formula; symmetry; system; theory; calculated bandgap energy [eV]; measured
RuMo2SiN2; P4mm; -; TM; 0.00; -
CoPt2Ni3Si6; P4mm; -; DFT-r2SCAN; 0.00; -
K4Ag3AuZr2S8; C2; uniaxial strain ∥ [001]: +1.6%; DFT-PBEsol; 1.55; -
Nb3GaC2; P6_3/mmc; with the lattice vectors of W3GaC2; DFT-PBEsol; 0.00; -
AuAlTiSe4; I-4; -; CAM-B3LYP; 4.29; -
Rh5Al3; Cmmm; ε_biax = +1% in the (001) plane, all other strains zero; AM05; 0.00; -
Nb3WO6; R3; -; mBEEF; 0.00; -
BaSnO3; R-3m; -; DFT-HSE06; 4.03; BaSnO3 (cubic perovskite, Pm-3m): band gap = 2.99 eV (single crystal, 300 K, optical absorption)
RbKZnTe; F-43m; -; DFT-HSE06; 2.28; -
PtV2S6; C2/m; -; TASK; 0.00; -
Co4RhNiAl6; Imm2; uniaxial ε_[001] = +1%, ε_⊥ = 0; HSE12s; 0.00; -
Li7Cu; Cmmm; -; HSEsol; 0.00; -